{"formula": "2H-aluminium phosphide", "experiment": "AlP (zincblende, F-43m): smallest direct gap = 3.63 eV (4 K, optical)", "xc": "DFT (PBE)", "computed minimum vertical band gap [eV]": 2.353}
{"formula": "SnSi7C8", "sg": "Cm", "case": "-1.5% uniaxial strain along [001]", "xc": "DFT-LDA", "computed minimum vertical band gap [eV]": 1.675}
{"formula": "Sn2Hf2S7Se", "sg": "P3m1, #156", "xc": "SCAN", "computed minimum vertical band gap [eV]": 1.385}
{"formula": "wurtzite gallium(III) phosphide", "sg": "P63mc, #186", "case": "(10-10) in-plane biaxial strain of -0.8%", "experiment": "GaP (P63mc): band gap = 2.19 eV (nanostructure, film, 10 K, photoluminescence excitation)", "xc": "GW (G0W0 from PBE)", "computed minimum vertical band gap [eV]": 1.962}